formula	symmetry	system	functional	remark	magnetic moment [μ_B/atom]	measured
Au<sub>2</sub>VZr<sub>5</sub>	#115	-	r²SCAN+D3(BJ)	not the ground state	0.24	-
WMoV<sub>2</sub>O<sub>10</sub>	#81	-	r²SCAN+D3(BJ)	not the ground state	0.14	-
Heusler MnCo2Si	Fm-3m	-	r²SCAN-L	-	1.25	saturation moment per atom 1.225 μB
CoYSi	#129	-	OFR2	-	0.07	-
full-Heusler Co<sub>2</sub>FeGe	-	uniaxially strained by +2.4% along [110]	LAK	-	1.50	unstrained Co2FeGe (full-Heusler, Fm-3m): saturation moment per atom 1.385 μB
CoTiGe	#189	ε<sub>biax</sub> = +1.2% in the (0001) plane	BEEF-vdW	-	0.17	-
VSn2Se4Te2	C2/m	on the lattice of VPt2Se4Te2	DFT-LDA	-	0.07	-
In<sub>3</sub>Cu<sub>2</sub>TiZr<sub>2</sub>	#38	-	DFT (r2SCAN)	-	0.08	-
SnRhMnTi	#216	same cell size and shape as TiMnRhGe	DFT (r2SCAN)	-	0.00	-
Ga<sub>2</sub>Ni<sub>3</sub>Mn	#164	-	MS-PBEl	-	0.75	-
VSrF<sub>6</sub>	#166	+2% (11-20) biaxial strain, out-of-plane dimension fixed	DFT (PBEsol)	-	0.12	-
Ni3PdAg	C2/c	-	BLYP	-	0.37	-